crystal	space group	system	functional	remark	result	experiment
B1 indium nitride	-	-	r2SCAN	-	cell volume per atom 12.7 A^3/atom	InN (P63mc): volume = 15.39 Å³/atom (diffraction)
Mg4GeSiO8	P3m1	V_Mg[0] (site 2 of 2), pure-element reservoirs, 28-atom supercell	LDA	doubtful: it includes the strain energy of another functional's geometry	defect formation energy 10.82 eV	-
defect chalcopyrite Al2CdTe4	-	Sb_Cd, 1/5 substitution	LDA	-	lattice parameter a 6.207 angstrom; lattice constant c 11.41 angstrom; average distance from the dopant site to its 4 nearest neighbors 2.984 angstrom; change in average atomic volume 1.865 %	-
Si4GeC2Sn	Pm	-	PBEsol	-	average bond length from Ge to its 4 closest atoms 2.269 angstrom; average bond length from C to its 4 closest atoms 2.003 angstrom	-
Mo2W2Se6TeS	-	free-standing 2D crystal	r2SCAN+rVV10	doubtful: it includes the strain energy of another functional's geometry	mixing enthalpy ΔH_mix with respect to WMoSe3Te and WMoSe3S in the same 2D structure -2.923 meV atom⁻¹	-
GaAlWO6	P-421m	-	PBE0@PBE	-	theoretical band gap Eg 3.88 eV	-
InGaSbBi	R3m	-	PBE+D3(BJ)	doubtful: it includes the strain energy of another functional's geometry	formation energy 0.02 eV atom⁻¹	-
Li2AlInSe4	I-4	-	r2SCAN	-	conduction-band effective mass 0.30 m0	-
ordered Sc0.75In0.25N (110) surface	P4/mmm	11.3 Å slab	PBEsol	-	surface energy σ 1.18 J/m2	-
MoNbCN	P3m1	-	PBE	-	near-Fermi-level density of states (DOS, window half-width ≈ 0.4 eV) 0.370 states/eV per atom; Voigt–Reuss–Hill shear modulus 184.6 GPa; E_VRH 465.4 GPa; stiffness matrix element C11 572.7 GPa; stiffness matrix element C12 210.6 GPa; stiffness matrix element C13 184.1 GPa	-
ordered Sb2S0.5Te2.5	P1	-	PBE+D3(BJ)	-	lattice parameter a 4.211 angstrom; unit-cell parameter b 7.273 angstrom; lattice constant c 10.18 angstrom	-
La2O3	C2/m	neutral La interstitial, under -2.4% of biaxial strain in the (10-10) plane, 30-atom cell, O-rich	r2SCAN	-	defect formation energy 14.73 eV	-
SnSeS	Imma	-	PET-OMat-S (machine-learned potential)	-	energy relative to the composition-weighted average of SnS2 and SnSe2 in their Fd-3m forms 5.455 meV atom⁻¹	-
rock-salt PbSe	Fm-3m	(110) surface, 8.6 Å film	HSE06@PBE	-	valence band maximum below the vacuum level 5.06 eV	-
CuAu-ordered GaAs0.5P0.5	-	-	PBE	-	highest phonon frequency at q = 0 for the cell used in the calculation 331.8 cm-1; energy relative to the composition-weighted average of GaP and GaAs in their F-43m forms 9.408 meV atom⁻¹	-
Nb2YLaO8	C2	Ti_Nb (site 2 of 2), 1/4 substitution	r2SCAN	doubtful: it includes the strain energy of another functional's geometry	substitution energy 1.46 eV	-
Cu2Zn	Cmcm	(001) surface, 9.2 Å film	PET-MAD-S 1.6 (machine-learned potential)	-	surface energy σ 1.60 J/m2	-
Li3PSe4 (lithium tetraselenophosphate)	I-42m	-	LDA	-	conduction-band effective mass 0.95 m0	-
PtNiSi2	Pmn21	(100) surface, 5.3 Å film	PBE	-	mean NN distance 2.307 angstrom; slab thickness d between the centres of the outermost atoms 3.392 angstrom; minimum distance between any two atoms 2.250 angstrom	-
TaTiSi4 (100) surface	C2/m	13.6 Å slab	r2SCAN	-	surface energy σ 1.60 J/m2	-
chalcopyrite silver gallium sulfide (110) surface	I-42d	7.9 Å slab	AM05	doubtful: it includes the strain energy of another functional's geometry	surface energy σ 0.37 J/m2	-
Pt2Pd3	C2/m	-	PBEsol	-	density 16.05 g/cm^3; mean NN distance 2.737 angstrom; lattice parameter a 8.667 angstrom; unit-cell parameter b 3.887 angstrom; lattice constant c 6.134 angstrom; conventional unit-cell parameter β 134.7 deg	-
mohite (dicopper tin trisulfide)	-	(010) surface, 11.4 Å slab	PBE+D3(BJ)	-	electron affinity (EA) 4.81 eV	-
Bi3SbSe3Te3	-	As substituting for Se (next to 3 Bi) in a sheet, 1 in 6	r2SCAN+D4	doubtful: it includes the strain energy of another functional's geometry	substitution energy 1.58 eV	-
BaSrTi2O6	P4mm	-	PBE	-	lattice parameter a 3.958 angstrom; lattice constant c 8.176 angstrom	-
In2SbBi	P4mm	free-standing 2D crystal, 1-layer	rVV10	-	work function 4.81 eV	-
Si3Ge2Sn	Imm2	(010) surface, 8.1 Å film, hydrogen-capped	HSE06@PBE	-	valence band maximum below the vacuum level 4.76 eV	-
Ir2Co2C	P4/mmm	-	PET-OMat-S (machine-learned potential)	-	cell volume per atom 11.8 A^3/atom	-
MoPAs	Cmc21	(010) surface, 11.6 Å film	r2SCAN	-	work function 4.88 eV	-
fcc gold	-	-	r2SCAN	doubtful: the k-mesh, or the interpolation on it, may be too coarse	near-Fermi-level density of states (DOS, window half-width ≈ 0.4 eV) 0.248 states/eV per atom	-
Ti	P6/mmm	(0001) surface, 3.7 Å film	PBEsol	-	mean NN distance 2.575 angstrom; slab thickness d between the centres of the outermost atoms 2.543 angstrom; minimum distance between any two atoms 2.543 angstrom	-
CuLiClBr (11-20) surface	P3m1	11.6 Å slab	HSE06	-	valence band maximum below the vacuum level 6.59 eV	-